Within PET-OMAD-S+D3(BJ) (machine-learned potential), an atomically thin sheet of monoclinic BiSbS$_3$ in Cm, monoclinic (2 layers thick) is found to have a cleavage energy of 0.60 J m-2.
Within PBEsol, the (110) surface of tetragonal GeS2 in I-42d (7.9 Å film) is found to have a mean distance to the closest neighbouring atom of 2.164 angstrom, a slab thickness d between the centres of the outermost atoms of 7.711 angstrom and a minimum distance between any two atoms of 2.035 angstrom.
Within PBEsol, the (11$\bar{2}$0) facet of rhombohedral zinc silicon nitride in R$\bar{3}$m, rhombohedral (5.6 Å thick film) is found to have a mean distance to the closest neighbouring atom of 1.828 angstrom, a slab thickness d between the centres of the outermost atoms of 4.554 angstrom and a minimum distance between any two atoms of 1.731 angstrom.
Y$_{Sc}$[0] (site 1 of 3) in monoclinic Sc$_5$YN$_6$ in P2/m, monoclinic (24-atom simulation cell) was studied in r²SCAN, where its average outward breathing displacement of the defect's nearest neighbours equals 0.058 angstrom and its largest displacement of a host atom equals 0.061 angstrom.
When ZnTiO3 (R-3) is measured, the band gap is 3.1 eV. hexagonal zinc metatitanate was studied in LDA, where its calculated minimum direct band gap equals 3.078 eV.
Within PBE, a neutral Ge vacancy in SrCaGe in Pnma (24-atom cell, from the pure elements) is found to have an E$_{form}$ of 2.96 eV.
The (001) facet of monoclinic SiGe in C2/c, monoclinic (7.2 Å film with H-terminated surfaces) was studied in r²SCAN, where its excess energy per unit surface area vs. the bulk and free H$_2$ molecules equals 0.180 J m-2.
The (100) facet of tetragonal indium(II) telluride in I4/mcm, tetragonal (8.6 Å thick film) was studied in PBE, where its E$_{vac}$ − E$_{VBM}$ equals 5.10 eV.
trigonal Si$_2$GeSn in P3m1, trigonal was studied in PET-MAD-S 1.6 (machine-learned potential), where its V/N equals 24.2 A^3/atom.
Measurements on Mn2AlB2 (Cmmm) find an ordered moment of 0.71 μB (for Mn, 1.6 K, neutron powder diffraction). manganese aluminium boride MAB phase in Cmmm, orthorhombic was studied in TPSS, where its electronic density of states near the Fermi level (within about 0.4 eV) equals 0.499 states/eV per atom, its spin polarization around the Fermi energy equals 32.59 % and its largest on-site spin moment equals 0.460 Bohr magnetons.
The (001) facet of orthorhombic distrontium copper trioxide in Immm, orthorhombic (6.3 Å thick film) was studied in PET-MAD-S 1.6 (machine-learned potential), where its E$_{surf}$ equals 0.67 J m-2.
The (001) facet of orthorhombic MnLaSi$_2$ in Cmcm, orthorhombic (4.0 Å thick film) was studied in r2SCAN+rVV10, where its vacuum work function equals 3.46 eV.
The (010) surface of orthorhombic MnCoSi in Pnma (3.6 Å film) was studied in PET-OMat-S (machine-learned potential), where its E$_{surf}$ equals 2.23 J m-2.
Within PBE+D3(BJ), an atomically thin sheet of monoclinic arsenic(III) telluride in C2/m, monoclinic (number of layers: 1) is found to have a mean distance to the closest neighbouring atom of 2.732 angstrom, an out-of-plane distance between the outermost atoms of 6.112 angstrom, a unit-cell parameter a of 4.000 angstrom and a b of 9.900 angstrom.
Within revPBE, the (11$\bar{2}$0) facet of hexagonal tungsten monophosphide in P$\bar{6}$m2, hexagonal (8.0 Å thick film) is found to have an electronic density of states near the Fermi level (within about 0.2 eV) of 0.732 states/eV per atom.
rhombohedral NbTaLiNaO$_6$ in R3, rhombohedral was studied in PBE, where its formation enthalpy equals -2.62 eV atom⁻¹.
Within PBE, the (10$\bar{1}$0) facet of rhombohedral PtNi in R$\bar{3}$m, rhombohedral (4.7 Å thick film) is found to have a magnetic moment of 0.59 μB per atom.
Within PET-OMat-S (machine-learned potential), Bi3Sb in Fm-3m is found to have a formation enthalpy of 0.23 eV atom⁻¹.
Within PBEsol, the (0001) facet of ilmenite nickel titanium oxide (18.1 Å thick film) (remark: not the ground state) is found to have a mean distance to the closest neighbouring atom of 1.888 angstrom, a slab thickness d between the centres of the outermost atoms of 15.95 angstrom and a minimum distance between any two atoms of 1.788 angstrom.
Within PBE, S$_{Sn}$[0] (next to 3 Se) in rhombohedral Sn$_2$Ge$_2$SSe$_3$ in R3m, rhombohedral (32-atom simulation cell, with respect to the elemental phases) is found to have an E$_{form}$ of 1.85 eV.
Within rev-vdW-DF2, Sr$_{Rb}$ in cubic PtCsRbI$_6$ in F$\bar{4}$3m, cubic (1 in every 4 substituted) (remark: doubtful) is found to have a substitutional energy of -1.15 eV.
The (11$\bar{2}$0) facet of CuPt-type GaInP$_2$ (6.1 Å thick film) was studied in PBEsol, where its electron affinity (EA) equals 4.71 eV.
A vanadium-on-chromium substitution in a sheet of GeCrTe$_3$ (dopant: V, 16.7%) was studied in PBE, where its calculated max. energy gap near E$_F$ equals 0.256 eV and its calculated gap between the highest occupied and lowest unoccupied levels equals 0.017 eV.
The (100) facet of tetragonal gold in I4/mmm, tetragonal (11.9 Å thick film) was studied in LDA, where its mean distance to the closest neighbouring atom equals 2.780 angstrom, its slab thickness d between the centres of the outermost atoms equals 10.13 angstrom and its minimum distance between any two atoms equals 2.763 angstrom.
Within PBE+D3(BJ), the (11$\bar{2}$0) facet of rhombohedral Hg$_2$Cd$_3$S$_3$Se$_2$ in R3m, rhombohedral (8.6 Å thick film) is found to have an E$_{vac}$ − E$_{VBM}$ of 5.58 eV.
Within r2SCAN+D3(BJ), an atomically thin sheet of monoclinic SnNbS$_3$Se in Cm, monoclinic (2 layers thick) is found to have an electronic density of states near the Fermi level (within about 0.2 eV) of 0.169 states/eV per atom.
Within PBEsol, an atomically thin sheet of tantalum(IV) sulfide is found to have a unit-cell parameter a of 3.331 angstrom and an out-of-plane distance between the outermost atoms of 3.069 angstrom.
Within SevenNet-0 (machine-learned potential), monoclinic AlGa$_2$InO$_6$ in Cm, monoclinic is found to have a G$_H$ of 57.24 GPa, an isotropic Young's modulus in the Voigt–Reuss–Hill (VRH) scheme of 151.8 GPa, a largest normal-mode wavenumber at the simulation cell's Brillouin-zone center of 696.6 cm⁻¹, a Poisson's ratio (Voigt–Reuss–Hill average) of 0.326, a polycrystalline longitudinal sound velocity of 6.367 km s⁻¹ and a polycrystalline shear wave velocity of 3.237 km s⁻¹.
Within PBE+D3(BJ), the (10$\bar{1}$0) facet of zincite (zinc(II) oxide) (11.2 Å thick film) (remark: doubtful: it includes the strain energy of another functional's geometry) is found to have an E$_{surf}$ of 1.20 J m-2.
An atomically thin sheet of rhombohedral BiSbSeTe$_2$ in R3m, rhombohedral (number of layers: 1) was studied in LDA (remark: doubtful), where its electron affinity (EA) equals 4.68 eV.
The (001) facet of rock-salt indium(III) nitride in Fm$\bar{3}$m, cubic (11.6 Å thick film) was studied in PBE (remark: doubtful: it includes the strain energy of another functional's geometry), where its E$_{surf}$ equals 0.77 J m-2.
The (11$\bar{2}$0) facet of rhombohedral NbTaCN in R$\bar{3}$m, rhombohedral (7.8 Å thick film) was studied in PBEsol, where its vacuum work function equals 3.97 eV.